First-principles data

With DFT (r2SCAN), we obtain for Pd (+3.6% axial strain in the [110] direction) a computed energy gap of 0.00 eV. In experiments on unstrained Pd (Fm-3m), the band gap is 0 eV (a metal, no gap).
With DFT (r2SCAN), we obtain for HfTiO4 in P2/c a mean bond length between the Ti site and its 6 nearest neighbours of 1.973 angstrom.
Calculations on trigonal Bi4S4ICl3 in P3m1 with rVV10 yield an electron effective mass of 0.45 m_e.
With GW (G0W0@HSE06), we obtain for monoclinic InAl7N5AsP2 in Pm (+2% axial strain in the [010] direction) a computed direct band gap of 1.226 eV.
With DFT (r2SCAN), we obtain for orthorhombic GaAlAsN in Pmc2_1 a mean atomic volume of 15.9 Å3/atom.
Calculations on O1-NiO2 in P-3m1 (+1.5% uniaxial strain along [1-100]) with rev-vdW-DF2 yield a lowest ω_opt(Γ) (< 0 if imaginary) of 479.4 1/cm, a direction-averaged lattice contribution to the thermal conductivity at room temperature of 187.3 W/(m·K), a κ_lat ⊥ c at room temperature of 279.3 W/(m·K), a κL along the c axis at room temperature of 3.171 W/(m·K) and an isotopically pure lattice thermal conductivity κ_pure at room temperature, averaged over x, y and z of 218.6 W/(m·K).
With DFT (LDA), we obtain for orthorhombic PtZn3 in Pmm2 a bulk modulus B of 190 GPa.
Calculations on monoclinic In2BNAs2 in Cm with PET-OMat-S (machine-learned potential) yield a Voigt–Reuss–Hill shear modulus of 35.41 GPa, a VRH Young's modulus of 92.20 GPa, a Poisson's ratio (Voigt–Reuss–Hill average) of 0.302, a longitudinal sound velocity vl (polycrystalline) of 4.617 km s⁻¹, a transverse elastic wave velocity in the polycrystal of 2.460 km s⁻¹ and a Debye temperature from elastic constants of 306.0 K.
With HSE03, we obtain for AgSn2Te3 in Immm (+2% uniaxial strain along [010]) a mean atomic volume of 29.4 Å3/atom.
With DFT-PBEsol, we obtain for monoclinic Si2GeSn in Cm a λ of 0.641 and an electron MFP at room temperature of 8.651 nm.
With WC, we obtain for tetragonal Sc3CoIn2 in P4/mmm a density of states N(E) averaged over approximately EF ± 0.2 eV of 0.512 states/eV per atom, a DOS spin polarization near EF of -3.66 % and a max. atomic spin moment ms of 0.853 μB.
Calculations on tetragonal Mg3BN3 in P4/mmm (uniaxial strain ∥ [110]: +2.4%, transverse dimensions constant) with MS1 yield a computed direct band gap of 0.693 eV.
With PET-OMAD-S (machine-learned potential), we obtain for tetragonal NbZr2CN2 in I4mm a lowest ω_opt(Γ) (< 0 if imaginary) of 154.7 1/cm.
Calculations on trigonal HfZrNbTe6 in P3m1 ((0001)-plane biaxial strain: +0.8%) with r²SCAN+rVV10 yield a computed energy gap of 0.00 eV.
With DFT-PBEsol, we obtain for monoclinic PbSn4O9 in C2 a formation enthalpy of -1.49 eV atom⁻¹.
Calculations on tetragonal Si7C in I-42m (at 7.5 GPa) with sX-LDA yield a computed energy gap of 0.56 eV.
With DFT-PBEsol, we obtain for VSe in P63/mmc (-1% uniaxial strain along [0001]) (remark: not the ground state) a mean atomic volume of 16.6 Å3/atom. As measured, unstrained VSe (P63/mmc) has a volume of 16.59 Å³/atom (diffraction).
With DFT-PBEsol, we obtain for rhombohedral Mg4SnSe2Te3 in R3m ((0001)-plane biaxial strain: -2%) (remark: without LO-TO splitting) a top zone-centre optical mode of 298 1/cm.
Calculations on orthorhombic SiCO4 in C222_1 with DD-RSH-CAM yield a computed energy gap of 11.30 eV.
With DFT (r2SCAN), we obtain for orthorhombic Eu2BiSb2 in Immm a lowest ω_opt(Γ) (< 0 if imaginary) of 47.57 1/cm.
Calculations on trigonal InAl5AsSb5 in P3m1 with DFT-PBEsol yield a c13 of 29.35 GPa, a c33 of 103.5 GPa, a c44 of 25.22 GPa, a Poisson's ratio (Voigt–Reuss–Hill average) of 0.275, an empirical-model Hv of 4.327 GPa and a longitudinal sound velocity vl (polycrystalline) of 4.551 km s⁻¹.
With DFT-PBEsol, we obtain for rhombohedral MgSnBr6 in R-3 ((0001)-plane biaxial strain: +1.5%) (remark: doubtful) an average high-frequency dielectric constant of 5.212 and a mean long-wavelength refractive index of 2.283.
With DFT-PBEsol, we obtain for rhombohedral Rb3YCl6 in R-3 a Voigt–Reuss–Hill shear modulus of 5.18 GPa, a VRH Young's modulus of 13.88 GPa, a c11 of 26.52 GPa, a c12 of 14.54 GPa and a c13 of 9.26 GPa.
With SOGGA, we obtain for tetragonal HfPbO4 in I4_1/a an average high-frequency dielectric constant of 6.652 and a mean long-wavelength refractive index of 2.579.
With HSEsol, we obtain for monoclinic CsI2 in C2/m (strained +6.75% in shear between [010] and [100]) a computed energy gap of 2.46 eV.
Calculations on monoclinic YAgS2 in P2/m with mBEEF (remark: doubtful: this method may have relaxed the cell to another structure than the given one) yield a computed energy gap of 2.22 eV.
With DFT-PBEsol, we obtain for BaAu2Sn in R-3m a computed energy gap of 0.00 eV.
With DFT (r2SCAN), we obtain for Ba4Hf3O10 in I4/mmm (at 2 GPa) (remark: without LO-TO splitting) a top zone-centre optical mode of 723 1/cm.
With PET-OMat-S (machine-learned potential), we obtain for tetragonal ZnSm2Y in P4mm a c44 of 31.31 GPa, a Poisson's ratio (Voigt–Reuss–Hill average) of 0.257, a longitudinal sound velocity vl (polycrystalline) of 3.290 km s⁻¹, a transverse elastic wave velocity in the polycrystal of 1.882 km s⁻¹ and a Debye temperature from elastic constants of 203.6 K.
With DFT-PBEsol, we obtain for Y2ZnGa in Immm a mean atomic volume of 21.9 Å3/atom.
With MS-B86bl, we obtain for Y2RuNi in P4/mmm a computed energy gap of 0.00 eV.
Calculations on tetragonal RbBaSb in P4/nmm with hybrid DFT (HSE06) yield a computed direct band gap of 1.586 eV.